Compound & Symmetry & Case & Functional & Result & experiment \\
\hline
ordered Sc0.5In0.5N & P-3m1 & +1.2% [0001] uniaxial strain & PBE & average strain perpendicular to the loading direction -0.220 % & - \\
Ge2HfO8Zr & I-4 & - & MACE-MPA-0 (machine-learned potential) & softest optical mode frequency at q = 0 (negative if unstable) 144.6 cm-1 & - \\
LaLuO3 & P3m1 & - & LDA & C33 170.6 GPa; C44 80.65 GPa; VRH Poisson's ratio 0.388; longitudinal wave velocity of the polycrystalline aggregate 4.758 km s⁻¹; transverse elastic wave velocity in the polycrystal 2.039 km s⁻¹; Θ_D (elastic) 286.5 K & - \\
MnTaP2 & P-3m1 & - & MACE-MPA-0 (machine-learned potential) & bulk modulus 157 GPa & - \\
AuBrCuI & Pmm2 & - & LAK & calculated minimum direct band gap 0.455 eV & - \\
RuPtNi2Ge4 & Pm & +2.4% biaxial strain in the (001) plane & PW91 & N(E) within ~0.2 eV of E_F 0.336 states/eV per atom & - \\
rutile (O2Ti) & - & - & GW (G₀W₀@PBE) & calculated bandgap energy 3.10 eV & band gap 3.0 eV (rutile, direct) \\
Ag2HgSn & F-43m & - & PBE+D3(BJ) & calculated bandgap energy 0.00 eV & - \\
AlGaIn3P5 & Cm & - & revPBE+D3(BJ) & electron effective mass m* 0.09 mₑ & - \\
SrSi2 & P4132 & -3% biaxial strain in the (111) plane & PET-OMat-S (machine-learned potential) & mean atomic volume 22.6 Å³ per atom & unstrained SrSi2 (P4332): volume 23.04 Å³/atom (diffraction) \\
SrAu5 & P6/mmm & - & r²SCAN & mean atomic volume 21.4 Å³ per atom & volume 21.10 Å³/atom (diffraction) \\
Li4VO4F & Cc & - & r²SCAN & net spin moment 0.00 μ_B/atom & - \\